DFT results

PBE0 run on cubic YbF2, NSP calculation finished: calculated band gap = 2.69 eV
HSE06 run on SrAs2 in P21/m finished: calculated band gap = 0.00 eV
r2SCAN run on CeRhSi3 in I4mm finished: modulus of rigidity = 65 GPa, E = 165 GPa
HSE06 run on double perovskite Ba2CaTeO6 finished: ion-clamped dielectric constant = 3.53, lowest optical phonon frequency at Γ = -34 cm^-1, max. Gamma-point phonon frequency (incl. LO/TO splitting) = 764 cm^-1
PBEsol run on AuTi5N4 in P63/mmc, (10-16) face finished: work function φ = 4.09 eV
r²SCAN+rVV10 run on double perovskite Ba2CdTeO6 finished: bulk modulus B_0 = 131 GPa
r²SCAN+rVV10 run on Ag2GeSeS2 in Imm2, (100) face finished: ionization potential (IP) = 5.80 eV
r2SCAN run on Sr3Si2As4 in C2/c, neutral Sr vacancy finished: total magnetic moment change ΔM upon vacancy formation = 1.73 μB
LDA run on Ca2Al7 in R-3m, (10-17) surface finished: surface energy per unit area = 0.99 J/m^2
r2SCAN run on ScSiS3 in P-31m finished: crystallographic density D_x = 2.50 g/cm^3, decomposition energy ΔE_d (compound minus competing phases) = 50 meV per atom, atomization energy per atom = 4.90 eV/atom
r2SCAN run on LuNbC2 in R-3m finished: E_f = -0.68 eV/atom
HSE06 run on V2O3(SeO4)2 in C2/c finished: calculated direct band gap = 3.74 eV, calculated electronic band gap E_g with SOC included = 3.74 eV
r2SCAN run on YPd4Si2 in Pnma finished: mean atomic volume = 15.9 Å³ per atom
NEVPT2 run on CdGeP2 chalcopyrite finished: Co²⁺ ⁴T_1(F) absorption band energy = 0.981 eV, d–d excitation energy to the ⁴T_1(P) state of Co(II) = 2.43 eV
DD-r²SCANH with spin-orbit coupling run on chalcopyrite BeSnAs2 finished: DD-r2SCANH minimum direct gap minus fundamental gap = 0.23 eV
r2SCAN run on α-NaFeO2-type SrHfN2 in R-3m finished: mean atomic volume = 14.2 Å³ per atom
HSE06 run on Ga4ZrO8 in C2/m finished: calculated direct band gap = 4.71 eV, calculated electronic band gap E_g with SOC included = 4.69 eV, crystallographic density D_x = 5.40 g/cm^3, decomposition energy ΔE_d (compound minus competing phases) = 31 meV per atom
r2SCAN run on ScInS3 in I41/amd, (110) face (remark: on (110), next to S and Sc) finished: dissociative adsorption barrier of gas-phase H2 (r2SCAN) = 1.37 eV, E_a(H2* dissociation, r2SCAN) = 1.56 eV, r2SCAN transition-state energy for H2 dissociation = 1.37 eV, E_FS(H2 dissociation, adjacent fragments, r²SCAN) = 1.25 eV
r²SCANh run on CaMnO3 in Pnma finished: calculated band gap = 2.40 eV [experiment: band gap 1.55 eV (onset of optical conductivity)]
r2SCAN run on Sr2Ru3O10 in P-1 finished: modulus of rigidity = 29 GPa, E = 77 GPa
r2SCAN run on CdZr(AsO4)2 in C2/m finished: crystallographic density D_x = 4.75 g/cm^3, decomposition energy ΔE_d (compound minus competing phases) = 33 meV per atom, atomization energy per atom = 4.89 eV/atom
r2SCAN run on DyHf4Ru5 in P4/mmm finished: bulk modulus B_0 = 186 GPa
HSE06+D3 run on Bi2Sn2S5 in P-3m1 finished: calculated direct band gap = 0.69 eV, crystallographic density D_x = 6.22 g/cm^3, decomposition energy ΔE_d (compound minus competing phases) = 70 meV per atom
r2SCAN run on scheelite CaWO4 finished: separation between the self-trapped electron level and the bottom of the conduction band = 1.87 eV, E_ST (electron) = 0.82 eV, energy level below the CBM of an electron self-trapped on W = 1.87 eV
r2SCAN run on alpha-LaB3O6 finished: crystallographic density D_x = 4.21 g/cm^3, decomposition energy ΔE_d (compound minus competing phases) = 5 meV per atom, atomization energy per atom = 6.90 eV/atom [experiment: density 4.219 g/cm³ (single crystal, calculated from X-ray cell)]
r2SCAN run on CaHf(BO3)2 in R-3, (10-14) face finished: surface energy per unit area = 0.98 J/m^2
r2SCAN run on WGe63 in P-43m finished: E_f = 0.05 eV/atom
r2SCAN run on ZnIn2SnO6 in Ibca finished: high-frequency dielectric constant ε_∞ (r2SCAN) = 4.24
r2SCAN run on Ni3Ge2 in R-3m finished: crystallographic density D_x = 8.24 g/cm^3, decomposition energy ΔE_d (compound minus competing phases) = 6 meV per atom, atomization energy per atom = 4.61 eV/atom, density of states at the Fermi level = 0.60 per eV per atom
r2SCAN run on L12 ScPd3 finished: E_f = -0.87 eV/atom
r2SCAN run on Sc5Sn in Cmcm, (041) surface finished: work function φ = 3.43 eV
PBEsol run on ScAuGe in P63mc, (10-11) face finished: surface energy per unit area = 1.45 J/m^2